Simulation summary

In the lab, CaSO4·2H2O (C2/c) shows a formation enthalpy of -2023 kJ/mol for CaH4SO6 (at 298 K). At the r2SCAN+rVV10 level, CaSO4·2H2O (C2/c) shows a formation energy per atom of -1.75 eV per atom. According to r2SCAN+rVV10, SrCl<sub>2</sub>F<sub>8</sub> (I422) has a formation energy per atom of -1.67 eV per atom. At the r²SCAN level, GaCr3S6 (I41/amd) shows a modulus of rigidity of 42 GPa and a modulus of elasticity of 106 GPa. As measured, MgAl10O16 (spinel, Fd-3m) has a refractive index of 1.729 (at 589 nm, synthetic, MgO.5Al2O3). According to r2SCAN with independent particles and HSE06's gap, at long wavelengths, MgAl<sub>10</sub>O<sub>16</sub> (R3m) (gap: HSE06, wavelength: 193, thickness: 500) has a static refractive index in the independent-particle approximation of 1.68 and a zero-frequency birefringence at the independent-particle level of 0.009. At the HSE06 level, Ba<sub>2</sub>Ca<sub>2</sub>As<sub>2</sub>O (I4/mmm) shows a calculated E<sub>g</sub> of 1.12 eV. Measurements on Li2BeSiO4 (Pc) find a volume of 8.88 Å³/atom (diffraction). According to r²SCAN, lithium beryllium silicate (Li<sub>2</sub>BeSiO<sub>4</sub>) (C222<sub>1</sub>) has an average volume per atom of 9.0 Å3/atom. At the r²SCAN level, SrAl<sub>2</sub>As<sub>2</sub>O<sub>7</sub> (R-3) shows a density ρ of 3.64 g/cc, an E<sub>hull</sub> (compound itself excluded from the hull) of -3 meV/atom and an E<sub>coh</sub> of 5.41 eV per atom. According to PBEsol+DMFT at 600 K with a fixed double counting, Fe<sub>9</sub>Co<sub>7</sub> (Pm-3m) has a share of the density of states projected onto magnetic ions at the poorer gap edge in dynamical mean-field theory (0 if there is no gap or a wide band sets it) of 0.00 % and a DMFT lasting moment m averaged over the Fe sites of 2.27 μ_B. According to r²SCAN, B2 iron rhodium has a B<sub>0</sub> of 215 GPa. At the r²SCAN level, CaBeO2 (P3121) shows an average volume per atom of 10.5 Å3/atom. At the r²SCAN level, a (113)-oriented surface of Hf<sub>3</sub>Zn<sub>5</sub> (Cmcm) shows a specific surface energy of 1.87 J/m^2. According to r²SCAN, half-Heusler LiMgP has a density ρ of 1.92 g/cc, an E<sub>hull</sub> (compound itself excluded from the hull) of -89 meV/atom and an E<sub>coh</sub> of 3.13 eV per atom. According to PBEsol+DMFT at 600 K with U = 6.6 eV, J = 0.41 eV and a fixed double counting, paramagnetic, Fe<sub>5</sub>B<sub>6</sub> (Cmmm) (u: 6.6, j: 0.41, double counting: fixed, bands: pbesol, kelvin: 600) has a band gap of the paramagnetic state from DMFT of 0.0 eV, a DMFT quasiparticle mass enhancement m*/m<sub>b</sub> of 1.70, a DMFT-calculated electronic heat capacity coefficient per f.u. of 58.4 mJ/(mol K²), a maximum persistent local moment μ<sub>loc</sub> (one Cartesian component, paramagnetic DMFT) of 0.54 μ_B and a largest single-axis instantaneous local moment from dynamical mean-field theory of 1.67 μ_B. When VO (Fm-3m) is measured, the volume is 8.57 Å³/atom (diffraction). According to HSE06, vanadium(II) oxide (VO) (Pmmn) has an average volume per atom of 9.8 Å3/atom. At the r²SCAN level, LiZnPS4 (I-4) shows a formation energy per atom of -0.77 eV per atom. At the r2SCAN+rVV10 level, CoH<sub>6</sub>C<sub>4</sub>O<sub>6</sub> (P2<sub>1</sub>/c) shows a largest local moment of 2.56 μ_B, a μ<sub>0M</sub> of 0.00 T and a FM stabilisation energy against the most favourable competing order of -11 meV per magnetic atom. At the r²SCAN level, MnCoAl<sub>2</sub> (P4/mmm) shows a magnetization M of 0.63 μB per atom. At the r2SCAN+U level, Ca2FeAlO5 (Ima2) shows an average voltage vs. Li down to 1.5 V of 1.75 V, a Li storage capacity down to 1.5 V of 331 mAh/g, a volume expansion on discharge to 1.5 V vs. Li metal of 19 % and a fraction of the capacity that full reduction of Fe could account for of 100 %. According to HSE06, AgInTeSe (I212121) has a calculated E<sub>g</sub> of 0.95 eV. At the the RPA on formation and cohesion (on r2SCAN's orbitals) level, tetrasulphur dinitride (S<sub>4</sub>N<sub>2</sub>) (P4<sub>2</sub>nm) shows a formation energy from exact exchange plus RPA correlation (EXX+RPA) of 0.55 eV per atom and a RPA atomization energy per atom of 2.87 eV per atom. According to r2SCAN+rVV10, NaMgAs (P4/nmm) has a relative energy of the half-Heusler phase of 82 meV/atom. According to r2SCAN with spin-orbit coupling in second variation, Ta<sub>2</sub>FeB<sub>2</sub> (P4/mbm) has a r2SCAN m<sub>orb</sub> at the site with the largest local moment of 0.095 μ_B. According to r²SCAN, titanium(II) selenide (TiSe) (Pnma) has a density ρ of 5.99 g/cc, an E<sub>hull</sub> (compound itself excluded from the hull) of 13 meV/atom, an E<sub>coh</sub> of 4.87 eV per atom and a density of states at the Fermi energy of 0.25 per eV per atom. At the r²SCAN level, a (001)-oriented surface of LaAgNb<sub>2</sub>O<sub>7</sub> (I-4m2) shows a specific surface energy of 0.49 J/m^2. At the r²SCAN level, Fe<sub>5</sub>Sb<sub>4</sub> (Imm2) shows a magnetization M of 1.32 μB per atom. According to r²SCAN, a (10-12)-oriented surface of Hf<sub>2</sub>CoCuSn<sub>2</sub> (P3m1) (without spin polarization) has a specific surface energy of 1.72 J/m^2. According to r²SCAN, rubidium aluminate (RbAlO<sub>2</sub>) (Fd-3m) has a calculated E<sub>g</sub> of 4.26 eV. According to r2SCANh, CaSbO<sub>2</sub>I (P2<sub>1</sub>/m) has a magnetization M of 0.00 μB per atom. According to r2SCAN+rVV10, the (132) surface of Cd2ZnSe3 (Imm2) has a specific surface energy of 0.49 J/m^2. At the r²SCAN level, the (11-20) surface of Cd2MnTe3 (P3m1) shows an ionisation energy of 5.61 eV. Measurements on Na2O (Fm-3m) find a cohesive energy of 210.3 kcal/mol, or 3.04 eV per atom (experimental atomization energy per formula unit). At the AFQMC on cohesion (with the RPA's size correction) level, sodium monoxide (Na<sub>2</sub>O) (Fm-3m) shows an E<sub>coh</sub> (AFQMC) of 3.07 eV per atom and a fraction of the cohesive energy due to electron correlation of 46.1 %. As measured, YMoB4 (Pbam) has a volume of 10.51 Å³/atom (diffraction). At the r²SCAN level, YMoB<sub>4</sub> (P6/mmm) (without spin polarization) shows an average volume per atom of 10.1 Å3/atom.